G₀W₀@r2SCAN predicts that Ga2Se5 (space group C2/m) (start: r²SCAN) has a smallest direct quasiparticle gap from G0W0 on top of r2SCAN of 2.38 eV and an Eg,dir − Eg (G0W0 on r2SCAN) of 0.38 eV.
Boltzmann equation in r2SCAN+rVV10 predicts that rhombohedral Mg2TeSe (space group #160) has a Wigner coherence term as a fraction of the total lattice thermal conductivity at room temperature (r2SCAN, Boltzmann transport) of 0.51 %, a lattice thermal conductivity anisotropy ratio κ_max/κ_min at room temperature (BTE, r2SCAN) of 1.25, a lowest directional κL at room temperature (r2SCAN+vdW) of 10.3 W/(m K), a mean phonon Γ/ω at room temperature (r2SCAN BTE) of 0.85 % and a κl,avg (300 K, phonon BTE, r2SCAN) of 12.09 W/(m K).
r²SCAN predicts that monoclinic Sc4Ni2InSi4 (space group #12) has an average volume per atom of 16 Å^3/atom.
r2SCAN+U predicts that rhombohedral Na4Cu3FeO8 (space group #166) has an ω_max(Γ) without LO-TO splitting of 568 cm⁻¹, a strongest IR peak intensity normalized to the sum of all IR intensities of 71 %, an IR intensity of the strongest mode of 5513 km/mol per formula unit, a volume-normalized sum of all IR mode intensities of 47.97 km/mol per Å³ and a ν (strongest IR line) of 384 cm⁻¹.
r²SCAN predicts that tetragonal Sr2MnSbO6 (space group #87) has a density ρ of 5.97 g/cm3, an energy above the convex hull of competing phases of -7 meV atom⁻¹ and a cohesive energy per atom of 5.10 eV atom⁻¹.
r²SCAN gives a (130)-oriented surface of orthorhombic YSn2 (space group #63) a work function φ of 3.9 eV.
r2SCAN+rVV10, with independent particles gives Sr2Rh7P6 (space group P-421m) an imaginary part of the film's refractive index at 365 nm of 2.33 and a n_film(365 nm) of 2.18.
r2SCAN+rVV10 gives tetragonal RuRh2 (space group #139) a shear modulus of 192 GPa and a Young's modulus of 477 GPa.
phonons alone in r2SCAN, at 300 K predicts that trigonal Y2MgZn3 (space group #164) has an electron mean free path λ at room temperature (r2SCAN, with any SOC correction) of 3.4 nm and a phonon-limited electrical resistivity at room temperature of 66.94 μΩ·cm.
r²SCAN predicts that a (221)-oriented surface of cubic CrRh3 (space group #221) has a work function φ of 4.5 eV.
HSE gives Ba4BiInO8 (space group Cmmm) a computed smallest valence-to-conduction band separation at the same k-point of 3.08 eV, a density ρ of 6.93 g/cm3 and an energy above the convex hull of competing phases of -55 meV atom⁻¹.
r²SCAN gives a (11-20)-oriented surface of C14 Ta2Ni3Si a work function φ of 4.6 eV.
r2SCAN+U gives rutile-type chromium dioxide an average volume per atom of 9 Å^3/atom. Measurements on it find a volume of 9.50 Å³/atom (diffraction).
r²SCAN gives the (051) surface of Sc7Ge2Te2 (space group Imm2) a surface energy per unit area of 0.9 J m-2.
r²SCAN predicts that orthorhombic EuAl2S4 (europium thioaluminate) (space group #70) (remark: the magnetic order is undecided) has a magnetization M of 1.0 Bohr magnetons per atom.
Boltzmann equation in r2SCAN predicts that magnesium metagermanate ilmenite (temperature: 300) has a κl,avg (300 K, phonon BTE, r2SCAN) of 16.97 W/(m K), a r2SCAN phonon thermal conductivity κph in the direction of poorest heat conduction at room temperature of 14.66 W/(m K), a lattice thermal conductivity anisotropy ratio κ_max/κ_min at room temperature (BTE, r2SCAN) of 1.24, a mean phonon Γ/ω at room temperature (r2SCAN BTE) of 1.16 % and a Wigner coherence term as a fraction of the total lattice thermal conductivity at room temperature (r2SCAN, Boltzmann transport) of 2.15 %.
r²SCAN gives orthorhombic sodium tantalate (space group #62) a density ρ of 7.15 g/cm3, an energy above the convex hull of competing phases of -56 meV atom⁻¹ and a cohesive energy per atom of 6.41 eV atom⁻¹. In experiments on it, the density is 7.119 g/cm³ (perovskite type, X-ray cell volume).
r²SCAN predicts that monoclinic ZnNi4O5 (space group #12) has a magnetization M of 0.0 Bohr magnetons per atom.
r²SCAN predicts that the (11-1) surface of Sr3Zn2As4 (space group C2/m) has a surface energy per unit area of 0.6 J m-2.
r²SCAN gives tetragonal Nb4FeSi (space group #124) an average volume per atom of 16 Å^3/atom.
r2SCAN+rVV10 gives hexagonal NaAlPH (space group #186) a computed band-gap energy of 2.6 eV.
AMSET without the carriers' screening of phonons (r2SCAN's bands fitted to HSE06's, with spin-orbit coupling) gives rhombohedral Mg4ZnSe5 (space group #160) a p-type carrier mobility at 900 K computed with AMSET of 2 cm² V⁻¹ s⁻¹, a (S²σ)_max for hole doping (AMSET, T = 900 K) of 3.7 μW/(cm K²), a Seebeck coefficient calculated with AMSET at 900 K and a hole concentration of 10¹⁹ cm⁻³ of 470 μV/K, a peak p-type ZT at 900 K with an assumed lattice thermal conductivity of 0.24, an AMSET-calculated p-type mobility at 900 K along the axis with the second-highest mobility of 3 cm² V⁻¹ s⁻¹ and a polar optical phonon scattering rate of holes in the pure crystal at 900 K of 432.9 per ps.
phonons at Γ and the response to a field (r2SCAN+rVV10) gives rhombohedral Sr2SbBr (space group #166) a static permittivity entered in the AMSET transport calculation of 12.4 and an effective POP energy of 17 meV.
Boltzmann equation in PET-MAD, on a structure that the potential relaxed and DFT didn't, with Cd's mass set to 200.6 gives orthorhombic Cd2BeTe3 (space group #36) (temperature: 300, mass of: Cd, mass: 200.6) a relative coherence contribution to the lattice thermal conductivity at room temperature (BTE, machine-learned potential, mass of one element modified) of 1.63 %, a relative contribution of four-phonon processes to the scattering of heat-carrying modes at room temperature, from the Boltzmann transport equation with a machine-learned potential and one element's atomic mass modified of 16.4 %, a phonon mean free path at 50% cumulative lattice thermal conductivity at room temperature (BTE, machine-learning potential, one element's mass changed) of 146.1 nm, a phonon BTE thermal conductivity in the a direction at room temperature from an ML potential with a modified mass for one atomic species of 2.66 W/(m K), a BTE-calculated LTC along the b axis at room temperature using a machine-learned force field with one element assigned a different mass of 3.32 W/(m K) and a κ_lat,c (300 K, BTE, ML potential, mass substitution on one element) of 3.53 W/(m K).
r²SCAN gives a (100)-oriented surface of spinel zinc gallate (remark: may be polar) a surface energy per unit area of 1.9 J m-2.
isotropic Eliashberg theory in r2SCAN predicts that tetragonal Sc2BC2 (space group #139) has a r2SCAN superconducting transition temperature from isotropic Eliashberg theory of 0.0 K.
r²SCAN predicts that huntite-type cerium scandium borate has an incompressibility of 162 GPa.
r2SCAN, from the optical spectrum predicts that orthorhombic Ni5Zn2Sb (space group #65) has a plasma frequency ωp of the free electrons of 3.62 eV.
phonons at Γ and the response to a field (r2SCAN) predicts that half-Heusler ScRhTe (temperature: 600, bands: hse06, carriers: holes, doping: 19) has a static permittivity entered in the AMSET transport calculation of 20.3 and an effective POP energy of 29 meV.
r2SCAN's bands fitted to HSE06's (with spin-orbit coupling) predicts that chalcopyrite lithium indium diselenide has an Eg used (HSE06+SOC) of 2.49 eV.
r2SCAN+rVV10 predicts that trigonal CsBiMnCl6 (space group #149) has a density ρ of 3.30 g/cm3, an energy above the convex hull of competing phases of 40 meV atom⁻¹ and a cohesive energy per atom of 3.25 eV atom⁻¹.
derived from AMSET without the carriers' screening of phonons (r2SCAN's bands fitted to HSE06's, with spin-orbit coupling), and from the phonons' Boltzmann equation (r2SCAN+rVV10) predicts that rhombohedral zinc indium sulfide (space group #160) has a peak n-type ZT at 600 K with the lattice thermal conductivity scaled from 300 K of 0.091.